r2SCAN+rVV10 predicts that ScZr$_{2}$Te$_{4}$ (C2/m, monoclinic) has a bulk modulus of 60 GPa. r²SCAN gives In2AsP (P-4m2) a bulk modulus of 63 GPa. GGA-PBEsol gives HfTi$_{2}$N$_{3}$ (Immm, orthorhombic) a shear modulus of 180 GPa and a Young's modulus of 446 GPa. DD-RSH-CAM with spin-orbit coupling gives Ag$_{2}$HgSiS$_{4}$ (I-42m, tetragonal) a calculated band gap of 1.92 eV. r²SCAN predicts that AgAsO$_{2}$ (C2, monoclinic) has a bulk modulus of 48 GPa. r²SCAN predicts that the (110) surface plane of G-phase Ti$_{6}$Ni$_{7}$Al$_{16}$ (spin polarization neglected) has a surface energy of 1.93 J/m2. r²SCAN predicts that the (100) surface of Na2TeO3 (P21/c) has a surface energy of 0.24 J/m2. Experiment gives Ca2CuO3 (Immm) a volume of 12.56 Å³/atom (diffraction). r²SCAN gives Ca2CuO3 (Immm) a volume of 12.4 Å³/atom. r²SCAN gives zinc-blende GeSi a magnetic moment of 0.00 μB/atom. HSE gives Cu$_{2}$CdIn$_{2}$Se$_{5}$ (C222$_{1}$, orthorhombic) a magnetic moment of 0.00 μB/atom. As measured, SrBi2Nb2O9 (Cmc21) has a volume of 13.53 Å³/atom (diffraction). r²SCAN predicts that SrBi2Nb2O9 (I4/mmm) has a volume of 13.4 Å³/atom. Boltzmann equation in r2SCAN+U gives double perovskite barium nickel tungstate (temperature: 300) (remark: without scattering by spins) a mean lattice thermal conductivity in r2SCAN+U at 300 K of 6.19 W/(m K), a lattice thermal conductivity in its worst direction at 300 K by the Boltzmann equation in r2SCAN+U of 6.19 W/(m K) and a ratio of the best direction's lattice thermal conductivity to the worst's at 300 K by the Boltzmann equation in r2SCAN+U of 1.00. r²SCAN gives the (001) surface of Ag2HgSiSe4 (I-42m) an ionization potential of 5.10 eV. HSE predicts that Cs2HfS3 (Cmcm) has a calculated least direct gap of 3.00 eV, a density of 4.40 g/cm³ and an energy above competing phases of -74 meV/atom. r²SCAN gives Mn$_{5}$Al (Cmmm, orthorhombic) (spin polarization neglected) a volume of 10.9 Å³/atom. r²SCAN predicts that MoAlSi (P3212) has a resistivity at 300 K of a square wire 8 nm wide in r2SCAN, with any correction for spin-orbit coupling of 37.4 μΩ cm, a Drude lifetime of the electrons at 300 K in r2SCAN, with any correction for spin-orbit coupling of 11.5 fs, a phonon-limited resistivity at 77 K by Ziman's formula in r2SCAN, with any correction for spin-orbit coupling of 4.32 μΩ cm, a plasma energy in r2SCAN, with any correction for spin-orbit coupling of 3.00 eV, a rise of the phonon-limited resistivity with temperature at 300 K in r2SCAN, with any correction for spin-orbit coupling of 0.404 % per K and a ratio of the highest to the lowest resistivity by direction of 2.45. HSE gives BaZnPF (P4/nmm, tetragonal) a least vertical distance from the electrons' band to the next, near its edge, in HSE06, up to 5 eV of 0.96 eV. r2SCAN+U, with HSE06's ε∞ predicts that La$_{3}$SmCr$_{4}$O$_{12}$ (Pm, monoclinic) has a largest coupling of a longitudinal thickness vibration of 0.1 %, a largest longitudinal piezoelectric voltage coefficient of 5.9 mV m/N, a largest harvesting figure e31,f²/ε of 0.1 GPa and a largest coupling of a shear thickness vibration of 0.1 %. r²SCAN predicts that LaPtGeSi (Cmcm, orthorhombic) has a redness a* less yellowness b* of -3.3. r²SCAN predicts that the (001) surface plane of BaMg$_{4}$Ag (Pmma, orthorhombic) has a work function of 2.25 eV. r²SCAN gives the (11-23) surface plane of Zr$_{3}$ON (R-3, rhombohedral) a surface energy of 1.76 J/m2. AMSET without the carriers' screening of phonons (r2SCAN's bands fitted to HSE06's, with spin-orbit coupling) gives MgCd$_{2}$Se$_{2}$S (Cmc2$_{1}$, orthorhombic) a mobility of electrons at 900 K by AMSET of 44 cm²/(V s), a peak power factor with electrons at 900 K by AMSET of 4.0 μW/(cm K²), a Seebeck coefficient with 10¹⁹ electrons per cm³ at 900 K by AMSET of -230 μV/K, a peak figure of merit with electrons at 900 K for an assumed lattice of 0.28, a mobility of electrons at 900 K by AMSET along the second-best axis of 44 cm²/(V s) and a rate at which polar phonons scatter electrons in the pure crystal at 900 K of 188.9 per ps. optB86b-vdW predicts that Sb2AsS2 (C2/m) has a magnetic moment of 0.00 μB/atom. r2SCAN+rVV10 predicts that CuHg$_{2}$AlS$_{4}$ (I-42m, tetragonal) has a density of 5.96 g/cm³, an energy above competing phases of 35 meV/atom and a cohesive energy of 3.28 eV/atom.